{"formula": "Sn4SiGe3N8", "sg": "P1", "xc": "DFT (PBE)", "calculated E_gap [eV]": 1.28}
{"formula": "Al8Mn4Zr", "sg": "I4/mmm, tetragonal", "case": "external pressure of 6 GPa", "xc": "DFT (PBEsol)", "density of states N(E) averaged over approximately EF ± 0.4 eV [states/eV per atom]": 0.620}
{"formula": "As2BaNi2", "sg": "C2/m, monoclinic", "case": "ε_biax = +0.8% in the (001) plane", "xc": "WC", "density of states N(E) averaged over approximately EF ± 0.2 eV [states/eV per atom]": 0.698}
{"formula": "NbO6Sr2Ti", "sg": "P4/mmm, tetragonal", "case": "[110], [001] shear strain component = +4.5%", "xc": "DFT (PBE)", "density of states N(E) averaged over approximately EF ± 0.2 eV [states/eV per atom]": 0.183}
{"formula": "Ge3N8Si3", "sg": "R3, rhombohedral", "xc": "MACE-MPA-0 (machine-learned potential)", "remark": "without LO-TO splitting", "highest optical phonon frequency at Γ [cm-1]": 877}
{"formula": "O8SnW2", "sg": "Cmmm, orthorhombic", "xc": "DFT (PBE)", "theoretical density [g/cm³]": 7.716, "mean nearest-neighbour (NN) spacing [Å]": 1.964, "lattice parameter along the a axis [Å]": 6.366, "unit cell dimension b [Å]": 10.80, "c-axis length [Å]": 3.848, "average distance from the Sn site to its 6 nearest neighbors [Å]": 2.021}
{"formula": "MgCu2-type Ru2Th", "case": "ε_biax = -1% in the (001) plane", "xc": "CHGNet 0.3.0 (machine-learned potential)", "volume per atom [Å3/atom]": 18.8, "experiment": "unstrained Ru2Th (Fd-3m): volume 18.67 Å³/atom (diffraction)"}
{"formula": "silica (SiO2)", "sg": "Ibam, orthorhombic", "case": "external pressure of 8 GPa", "xc": "PBEsol+D3", "calculated direct gap Eg,dir [eV]": 5.060, "experiment": "SiO2 (P42/mnm) at ambient pressure: optical gap 8.75 eV (single crystal, 290 K, optical absorption threshold)"}
{"formula": "rutile-type ZrO2", "sg": "P42/mnm", "case": "-1.5% biaxial strain in the (001) plane", "xc": "DFT (PBEsol)", "εs": 34.7, "experiment": "unstrained ZrO2 (phase not stated): static permittivity 25 (approximate value)"}
{"formula": "NaCl-type tin antimonide", "case": "ε_biax = +3% in the (001) plane", "xc": "PET-OMAD-S (machine-learned potential)", "energy difference ΔE with respect to the unstrained lattice [meV per atom]": 19.23, "mean biaxial stress (tension positive) [GPa]": 3.395}
{"formula": "Mn2P2S3Se3", "sg": "Cm", "xc": "PBE0", "max. atomic spin moment ms [Bohr magnetons]": 4.445, "experiment": "MnPS1.5Se1.5 (alloy, layered rhombohedral, MnPSe3 type, R-3): ordered moment 4.37 μB (for Mn, 15 K, neutron magnetic PDF)"}
{"formula": "FeCr3C4", "sg": "Pmmm", "xc": "PET-OMat-S (machine-learned potential)", "G_VRH [GPa]": 167.6, "Hill-averaged Young's modulus [GPa]": 419.9, "Poisson's ratio (Hill)": 0.253, "longitudinal acoustic velocity (polycrystalline average) [km/s]": 8.871, "isotropic aggregate VS [km/s]": 5.105, "Debye temperature ΘD from the average sound velocity [K]": 830.7}